With r²SCAN, we obtain for orthorhombic Y2TiO5 (Pnma) an electronic permittivity by r2SCAN of 4.13.

Calculations on InSbS3 (Cmc21) with r²SCAN yield an electronic permittivity by r2SCAN of 9.10.

Calculations on wurtz-stannite ZnCu2SiS4 with r²SCAN yield an electronic permittivity by r2SCAN of 6.69.

Calculations on rock-salt MgO with r²SCAN yield an electronic permittivity by r2SCAN of 3.00. Measurements on MgO (Fm-3m) find an electronic permittivity of 2.95 (rocksalt, single crystal, 295 K, infrared reflectance).

Calculations on C5N4 (R3c) with r²SCAN yield an electronic permittivity by r2SCAN of 2.53.

With r²SCAN, we obtain for spinel CdLu2Se4 an electronic permittivity by r2SCAN of 6.52.

With r²SCAN, we obtain for W2HfO8 (P2_13, no. 198) an electronic permittivity by r2SCAN of 3.31.

With r²SCAN, we obtain for SnPbBe2P4 (I-4, no. 82) an electronic permittivity by r2SCAN of 11.86.

Calculations on Sr2(O2)F2 (C2/m) with r²SCAN yield an electronic permittivity by r2SCAN of 2.54.

With r²SCAN, we obtain for Cs2SbF5 (Cmcm, no. 63) an electronic permittivity by r2SCAN of 2.49.

With r²SCAN, we obtain for In2BiAsS6 (P2_1, no. 4) an electronic permittivity by r2SCAN of 8.51.

With r²SCAN, we obtain for chalcopyrite AgGaS2 (I-42d) an electronic permittivity by r2SCAN of 6.26. As measured, it has an electronic permittivity of 5.7 (chalcopyrite).

With r²SCAN, we obtain for GaAgTe2 (I-42d, no. 122) an electronic permittivity by r2SCAN of 9.92. Measurements on GaAgTe2 (I-42d) find an electronic permittivity of 11 (along c, 300 K).

Calculations on V2Zn2O7 (P-1, no. 2) with r²SCAN yield an electronic permittivity by r2SCAN of 4.62.

With r²SCAN, we obtain for wolframite-type WMgO4 an electronic permittivity by r2SCAN of 4.12.

With r²SCAN, we obtain for ZnMg3Te4 (P-43m, no. 215) an electronic permittivity by r2SCAN of 5.57.

With r²SCAN, we obtain for ScBaF5 (C2/c, no. 15) an electronic permittivity by r2SCAN of 2.59.

Calculations on ScZn2SbO6 (R3, no. 146) with r²SCAN yield an electronic permittivity by r2SCAN of 4.22.

Calculations on TiC2O6 (P2_1/c, no. 14) with r²SCAN yield an electronic permittivity by r2SCAN of 3.98.

Calculations on sphalerite-type CdSe with r²SCAN yield an electronic permittivity by r2SCAN of 6.49. Measurements on CdSe (phase not stated) find an electronic permittivity of 6.2 (optical frequency).

Calculations on ZnLa2O4 (P4_2/ncm, no. 138) with r²SCAN yield an electronic permittivity by r2SCAN of 4.70.

With r²SCAN, we obtain for AlGa3Sb4 (P-43m, no. 215) an electronic permittivity by r2SCAN of 13.64.

Calculations on scheelite-type TcNaO4 (I4_1/a, no. 88) with r²SCAN yield an electronic permittivity by r2SCAN of 3.17.

With r²SCAN, we obtain for GaCd2AgS4 (Pmn2_1, no. 31) an electronic permittivity by r2SCAN of 5.71.